| Crystal | Space group | System | Functional | Cell volume per atom [Å³ per atom] | experimental value |
|---|---|---|---|---|---|
| rock-salt YSb | Fm-3m | at 4 GPa | DFT-PBEsol | 27.1 | YSb (Fm-3m) at ambient pressure: volume 29.28 Å³/atom (diffraction) |